Simulation summary

hybrid DFT (HSE06) predicts that Al5P3Te3 (space group P63, No. 173) has a calculated band gap of 2.06 eV.

Experimentally, SiO2 (phase not stated) has a band gap of 9.0 eV (300 K). hybrid DFT (HSE06) predicts that SiO2 (space group P2/m) has a calculated band gap of 7.42 eV.

In the lab, HfSiO4 (amorphous) shows a band gap of 6.0 eV. r²SCAN+rVV10 predicts that hafnium silicate (space group I41/amd, No. 141) has a calculated band gap of 6.02 eV.

hybrid DFT (HSE06) gives Nb7ScNa26O32 (space group P1, No. 1) a calculated band gap of 4.26 eV.

hybrid DFT (HSE06) predicts that CaNbF6 (space group R-3m) has a calculated band gap of 2.24 eV.

hybrid DFT (HSE06) predicts that Mo2TbSbO9 (space group C2/c, No. 15) (remark: 4f levels left out) has a calculated band gap of 4.23 eV.

hybrid DFT (HSE06) predicts that Ag2KSbS4 (space group I-42m, No. 121) has a calculated band gap of 1.27 eV.

hybrid DFT (HSE06) predicts that GeTeSe (space group Pna21) has a calculated band gap of 1.40 eV.

hybrid DFT (HSE06) gives Sr3Bi4O13 (space group R3m) a calculated band gap of 0.00 eV.

hybrid DFT (HSE06) predicts that ZrY6Te7 (space group R-3, No. 148) has a calculated band gap of 0.00 eV.

Experiment gives TeO3 (VF3-type rhombohedral (phase I, beta-TeO3), R-3c) a band gap of 3.25 eV (powder). hybrid DFT (HSE06) gives TeO3 (space group P63/mmc) a calculated band gap of 2.27 eV.

DFT (r2SCAN) predicts that Sc8ThGe2S8 (space group C2) has a calculated band gap of 0.00 eV.